First-principles data

We ran PET-MAD-S 1.6 (machine-learned potential) on ordered RbCl0.2I0.8 (No. 71) and found that its volume per atom is 47.5 Å3/atom.
When In4LiI5 (No. 166) is calculated with r2SCAN, the volume per atom is 39.3 Å3/atom.
When ordered Mg0.25Cd0.75S (No. 156) is calculated with r2SCAN, the volume per atom is 24.7 Å3/atom.
When CS14 (R-3m) at ambient pressure is measured, the volume is 25.30 Å³/atom (diffraction). When CS14 (No. 166) (at 1.5 GPa) is calculated with SevenNet-0+D3(BJ) (machine-learned potential), the volume per atom is 22.9 Å3/atom.
When chromium(VI) fluoride (No. 148) is calculated with LDA, the volume per atom is 11.0 Å3/atom.
When ordered Y2Hf0.5Zr0.5P3 (No. 65) is calculated with HISS+SOC, the volume per atom is 20.8 Å3/atom.
When Li2ZnGeS2Se2 (C2) is calculated with MS-PBEl, the volume per atom is 21.8 Å3/atom.
We ran vdW-DF-cx on YPdSn (No. 189) and found that its volume per atom is 21.4 Å3/atom.
When Y2BiO2 (I4/mmm) is calculated with TM, the volume per atom is 19.9 Å3/atom.
We ran SG4 on SrPdAg4 (No. 187) and found that its volume per atom is 20.2 Å3/atom.
Experiment gives BaIn2P2 (P21/m) a volume of 26.92 Å³/atom (90 K, diffraction). We ran r2SCAN on BaIn2P2 (No. 166) and found that its volume per atom is 28.2 Å3/atom.
When Cd6ZnSe7 (No. 160) is calculated with PET-OMat-S (machine-learned potential), the volume per atom is 29.0 Å3/atom.
When KCdP (No. 187) is calculated with r2SCAN, the volume per atom is 28.2 Å3/atom.
When Na2HgSiS2Se2 (No. 42) is calculated with PET-OMAD-S (machine-learned potential), the volume per atom is 25.9 Å3/atom.
When Sr8RuIr3 (No. 221) (under uniaxial strain of +2% in the [111] direction) is calculated with LDA, the volume per atom is 28.7 Å3/atom.
When Hf4NbVC6 (No. 12) is calculated with r2SCAN, the volume per atom is 11.7 Å3/atom.
When Zr3Ti3Ge2As (No. 189) (biaxial ε∥ = -1%, (0001) plane) is calculated with HSE06, the volume per atom is 17.6 Å3/atom.
When Nb2S (No. 129) (under uniaxial strain of +3% in the [110] direction) is calculated with LDA, the volume per atom is 16.4 Å3/atom.
We ran PET-MAD-S 1.6 (machine-learned potential) on Ag2Al (No. 12) and found that its volume per atom is 16.6 Å3/atom.
We ran r2SCAN on ordered MgTe0.5S0.5 (No. 8) and found that its volume per atom is 27.7 Å3/atom.
When LuTaP2 (No. 194) is calculated with PBEsol, the volume per atom is 17.5 Å3/atom.
When Hf2NiGa3 (R-3m) is calculated with r2SCAN, the volume per atom is 15.7 Å3/atom.
When ordered Cd0.6Hg0.4S0.8Te0.2 (No. 44) (at 4 GPa) is calculated with HSE06, the volume per atom is 25.7 Å3/atom.
When Ti3B4 (No. 71) is calculated with SG4, the volume per atom is 9.5 Å3/atom.